Computed values

* francium magnesium hydride (Fr2MgH4) (space group I4/mmm, #139): SOGGA directionally averaged hole effective mass (harmonic mean) 0.768 mₑ, VRH shear modulus G 14.65 GPa, Young's modulus (Voigt–Reuss–Hill average) 34.42 GPa, C11 39.76 GPa, C12 11.61 GPa
* ZnPS3 (space group C2/m, #12): r²SCAN+D3(BJ) a-axis length 5.936 Å, length of lattice vector b 10.28 Å, unit-cell parameter c 6.732 Å, density 3.254 g/cm^3, average nearest-neighbor distance 2.131 Å, β (conventional cell) 107.0 degrees [observed: a = 5.958, b = 10.325, c = 6.765 Å (monoclinic layered, single crystal, single-crystal XRD, on the paper's own axes), density = 3.18 g/cm³ (monoclinic)]
* MgSbAs (space group I212121): HSE06 hybrid DFT formation energy from the elements -0.34 eV atom⁻¹
* B4 magnesium selenide, +2% biaxial strain parallel to (0001): HSE06 hybrid DFT calculated minimum direct energy gap 3.397 eV [observed: unstrained MgSe (zinc blende, F-43m): band gap = 4.05 eV (300 K)]
* YSbO4 (space group P2_1/c, #14): r2SCAN meta-GGA formation energy from the elements -2.58 eV atom⁻¹
* magnesium cadmium mercury selenide (MgCd2HgSe4) (space group I-42m, #121), -1.2% biaxial strain parallel to (001): PET-MAD-S 1.6 (machine-learned potential) lowest zone-center optical phonon frequency (negative if imaginary) 33.17 cm-1
* Ta3Cr (space group P4/mmm): r2SCAN meta-GGA VRH shear modulus G 55.33 GPa, Young's modulus (Voigt–Reuss–Hill average) 152.6 GPa, C11 274.2 GPa, C12 193.7 GPa, C13 164.8 GPa, C33 300.5 GPa
* HfZrPd2 intermetallic (space group Pmmm, #47), cell parameters taken from HfZrAu2: r2SCAN meta-GGA electronic DOS in a window of about ±0.2 eV centered on the Fermi energy 1.005 states/eV per atom, mean Fermi velocity ⟨v_F⟩ 4.403 10⁵ m/s, direction-averaged ρλ 7.614 10⁻¹⁶ Ω m²
* lithium zinc bismuth fluoride (LiZnBiF6) (space group P3, #143): r2SCAN meta-GGA static ε_r 22.2
* indium gallium phosphide (InGa6P7) (space group R3m, #160), P = 4 GPa: DFT (PBEsol) (remark: doubtful) mean clamped-ion dielectric constant 10.49, n_∞ (orientational average) 3.239
* Rb3BrI2 (space group P-3m1, #164): r2SCAN meta-GGA lowest zone-center optical phonon frequency (negative if imaginary) 40.12 cm-1
* La6SbPSe4 (space group C2/m): PET-OMat-S (machine-learned potential) volume per atom 29.4 Å³/atom
* lithium gold hydride (LiAuH2) (space group R-3m, #166): PET-MAD-S 1.6 (machine-learned potential) VRH shear modulus G 17.50 GPa, Young's modulus (Voigt–Reuss–Hill average) 45.36 GPa, C11 56.31 GPa, C12 23.41 GPa, C13 21.61 GPa, C33 94.49 GPa
* YCuAu4 intermetallic (space group R3m, #160): r²SCAN-L electronic DOS in a window of about ±0.2 eV centered on the Fermi energy 0.544 states/eV per atom
* B8P5Sb3 (space group Pm, #6): HSE06 hybrid DFT calculated bandgap 0.84 eV
* NaLi2Zr3Rh3Sn3 (space group Imm2, #44), P = 9 GPa: PET-MAD-S 1.6+D3(BJ) (machine-learned potential) volume per atom 15.9 Å³/atom